First-principles data

| compound | space group | functional | remark | atomic volume [Å³ per atom] | measured |
|---|---|---|---|---|---|
| ErPt2 | Fd-3m | LAK | - | 18.9 | volume = 18.11 Å³/atom (diffraction) |
| CsNbB$_{2}$O$_{6}$ | Pmn2$_{1}$ | revPBE | - | 16.2 | volume = 14.58 Å³/atom (diffraction) |
| Ba$_{6}$BiB$_{3}$S$_{12}$ | P2$_{1}$/c | revPBE | it relaxed far from the starting structure | 27.7 | volume = 25.68 Å³/atom (293 K, diffraction) |
| α-AlH$_{3}$ | - | revPBE | - | 9.2 | AlH3 (Pnnm): volume = 9.52 Å³/atom (293 K, diffraction) |
| γ-InSe | R3m | r2SCAN+D4 | - | 29.8 | - |
| LuCo$_{3}$B$_{2}$ | P6/mmm | optB88-vdW | - | 10.6 | volume = 10.77 Å³/atom (diffraction) |
| Ba$_{2}$HgS$_{5}$ | Pnma | vdW-DF2 | - | 30.3 | volume = 27.67 Å³/atom (293 K, diffraction) |
| Co3S4 | Fd-3m | vdW-DF2 | - | 16.5 | volume = 14.84 Å³/atom (diffraction) |